First-principles data

With EAM (force field), we obtain for the (100) surface of Co2NiCu (I-4m2) (7.0 Å film) a surface energy of 1.9 J/m². With HSE06, we obtain for a neutral S vacancy (next to 1 Mo and 2 Nb) in a sheet of VMoNbS6 (27-atom cell) a calculated widest gap near the Fermi level of 0.686 eV and a calculated gap between filled and empty levels of 0.292 eV. Calculations on the (100) facet of tantalum silicide Ta2Si (Pnma, no. 62) (16.8 Å thick layer) with MS-PBEl yield a work function of 3.6 eV. Calculations on an atomically thin sheet of CoAsO4 (C2/m, no. 12) (2-layer slab) with LDA yield an electron affinity of 6.4 eV. With HSE06, we obtain for B on the C site in lanthanum cobalt copper carbide LaCo3CuC (P6/mmm, no. 191) (1 of 6 replaced) a density of states within about 0.4 eV of the Fermi level of 0.356 states/eV per atom. Calculations on a neutral Ta vacancy (site 1 of 2) in titanium tantalum niobium carbide TiTaNbC3 (P3m1, no. 156) (periodic cell with 48 atoms) with r2SCAN yield a mean outward shift of the defect site's first shell of neighbours of 0.059 Å and a largest shift of a host atom of 0.079 Å. With GAM, we obtain for As on the Bi site in gold indium bismuth antimonide Au4InBiSb2 (I4/mmm, no. 139) (1 of 4 replaced) a density of states within about 0.4 eV of the Fermi level of 0.468 states/eV per atom. With PET-OMAD-S (machine-learned potential), we obtain for the (010) facet of magnesium zinc sulfide MgZn3S4 (Cm, no. 8) (3.8 Å thick layer) a surface energy of 0.4 J/m². With r2SCAN, we obtain for intermetallic Mo3Ru2Ni(11-20) surface (P-6m2, no. 187) (8.2 Å thick layer) a density of states within about 0.2 eV of the Fermi level of 1.020 states/eV per atom. With HSE06, we obtain for RaPo(110) surface (Fm-3m, no. 225) (12.9 Å thick layer) a calculated band gap of 1.5 eV. Calculations on the (110) facet of yttrium bismuth selenide Y5Bi4Se (I4/m, no. 87) (6.9 Å thick layer) with PBEsol yield a surface energy of 0.9 J/m². Calculations on a neutral Ti-on-Ta antisite in Ti2TaMo3 (P3m1) (36-atom cell, from the pure elements) with PBEsol yield a defect formation energy of 0.1 eV. With PBEsol, we obtain for W (Im-3m, no. 229) a Poisson's ratio (Hill average) of 0.307, a longitudinal speed of sound in a polycrystal of 5.147 km/s, a transverse speed of sound in a polycrystal of 2.717 km/s and an elastic Debye temperature of 361.3 K. When W (Im-3m) is measured, the Poisson's ratio is 0.28 (bcc), the longitudinal speed of sound is 5410 m/s, the transverse speed of sound is 2887 m/s (293 K, annealed) and the Debye temperature is 400 K (bcc). With PET-OMat-S (machine-learned potential), we obtain for Ta on the Mo site in zirconium molybdenum boride ZrMo2B4 (C2/m, no. 12) (1 of 10 replaced) a substitution energy of -0.8 eV. Calculations on Fe(111) surface (Fm-3m, no. 225) (11.8 Å thick layer) with PBEsol (remark: doubtful) yield a mean distance to the nearest neighbour of 2.403 Å, a distance between the film's outermost nuclei of 9.845 Å and a shortest distance between two atoms of 2.402 Å. Calculations on a neutral Ni antisite on the Au site (next to 8 Au and 4 Ni) in intermetallic MoNiAu2 (P4mm, no. 99) (periodic cell with 32 atoms) with BEEF-vdW yield a density of states within about 0.4 eV of the Fermi level of 0.755 states/eV per atom. Calculations on intermetallic CoNi3Pt4 (I4/mmm, no. 139) with EAM (force field) yield a volume of 13 Å³ per atom. Calculations on the (11-20) facet of tantalum ruthenium nickel silicide Ta2RuNiSi2 (R3m, no. 160) (10.2 Å thick layer) with HISS yield a calculated smallest direct gap of 0.196 eV. Calculations on the scandium zirconium nitride Sc2ZrN3 (P-3m1, no. 164) with PET-MAD-S 1.6 (machine-learned potential) yield an elastic constant C44 of 168.4 GPa, a Poisson's ratio (Hill average) of 0.191, a longitudinal speed of sound in a polycrystal of 8.932 km/s, a transverse speed of sound in a polycrystal of 5.520 km/s and an elastic Debye temperature of 801.6 K. With PBEsol, we obtain for CoNi3 (R-3m) an elastic constant C12 of 158.5 GPa, an elastic constant C13 of 123.3 GPa, an elastic constant C33 of 450.3 GPa, an elastic constant C44 of 98.19 GPa, a largest spin moment on one atom of 1.688 μB and a Poisson's ratio (Hill average) of 0.288. Experimentally, CoNi3 (alloy, Fm-3m) has an ordered moment of 1.9 μB (for Co, neutron diffuse scattering). Calculations on Cl on the S site (next to 2 Ta and 1 V) in tantalum molybdenum vanadium sulfide Ta2MoVS8 (Pmm2, no. 25) (6.25% Cl doping) with v2-sregTM yield a density of states within about 0.4 eV of the Fermi level of 0.434 states/eV per atom, a spin polarisation near the Fermi level of -8.68 %, a net spin moment of the cell of 2.382 μB and a largest spin moment on one atom of 1.036 μB. Calculations on Sn on the Mo site in scheelite-type BaMoO4 (I41/a, no. 88) (1 of 8 replaced) with PBEsol yield a substitution energy of 7.8 eV. Calculations on HfZr3S6Se2 (P2/m, no. 10) with rVV10 yield an energy of formation of -1.6 eV per atom. Calculations on Au on the Mg site in magnesium zirconium oxide Mg2ZrO4 (I41/amd, no. 141) (1 of 8 replaced) with PBEsol (remark: doubtful) yield a net spin moment of the cell of 0.500 μB and a largest spin moment on one atom of 0.243 μB.